1. VTaAl6 (P4/mmm): PET-MAD-S 1.6 (machine-learned potential) average volume per atom 15.0 Å3/atom
2. CoPS (Pmn2_1): optB88-vdW average volume per atom 13.8 Å3/atom
3. ZrTa2W3 (P2/m): MACE-MPA-0 (machine-learned potential) average volume per atom 17.5 Å3/atom
4. ordered In0.5Al0.5N (P3m1), pressure: 2 GPa: r2SCAN meta-GGA average volume per atom 12.8 Å3/atom
5. BeZnO2 (I-42d), under biaxial strain of +0.5% in the (100) plane: GGA-PBEsol average volume per atom 9.0 Å3/atom
6. ScInAl2N4 (P-4m2), -2.4% biaxial strain in the (100) plane: rSCAN average volume per atom 12.2 Å3/atom
7. Al3B2As5 (R3m): PET-OMat-S (machine-learned potential) average volume per atom 19.7 Å3/atom
8. KF (Fm-3m), +1.6% biaxial strain in the (111) plane: HSE06 hybrid DFT average volume per atom 19.8 Å3/atom; vs measured: unstrained KF (Fm-3m): volume 19.11 Å³/atom (diffraction)
9. marcasite FeS2 (Pnnm), -0.75% biaxial strain in the (001) plane: WC average volume per atom 13.0 Å3/atom; vs measured: unstrained FeS2 (Pnnm): volume 13.61 Å³/atom (diffraction)
10. RbKCaH4 (I4mm): r²SCAN+D3(BJ) average volume per atom 19.9 Å3/atom
11. KNaBa2Br6 (R3), under biaxial strain of -1.5% in the (0001) plane: optPBE-vdW average volume per atom 39.5 Å3/atom
12. AgInTe2 (I-42m), -0.5% biaxial strain in the (110) plane: PET-MAD-S 1.6 (machine-learned potential) average volume per atom 34.0 Å3/atom; vs measured: unstrained AgInTe2 (I-42d): volume 33.02 Å³/atom (diffraction)